First-principles data

According to r2SCAN-L, Ti3Si5Ge (C2) has a mean atomic volume of 14.4 A^3/atom.

At the PBEsol level, CuCN2 (P63/mmc) shows a mean atomic volume of 9.9 A^3/atom. In experiments on CuCN2 (Cmcm), the volume is 10.86 Å³/atom (diffraction).